crystal	space group	method	average volume per atom [Å3/atom]	measured
Al2(HPO4)(H2PO4)(PO4)	P1	r²SCAN	13.1	-
Ta3Co2B3Te	C2/m	r²SCAN+rVV10	13.2	-
Te2SO7	Pmn2_1	r²SCAN	14.3	volume = 14.33 Å³/atom (diffraction)
GdV2B6	P6/mmm	GGA-PBE	9.1	-
NaLiNiF6	P321	r²SCAN+U	11.5	-
NaCaAs	F-43m	r²SCAN+rVV10	27.3	-
Na3CoAl2O6	P-3m1	r²SCAN+U	9.4	-
CsCrCl3	C2/c	r²SCAN+U	28.8	CsCrCl3 (P63mc): volume = 28.38 Å³/atom (diffraction)
Rb2Cu3ScF12	P1	r²SCAN	14.6	-
Sc5In3	R-3m	r²SCAN	23.1	-
Cr3O8	Pnnm	r²SCAN+U	13.9	-
CsIr2SiAs	I4mm	r²SCAN	24.3	-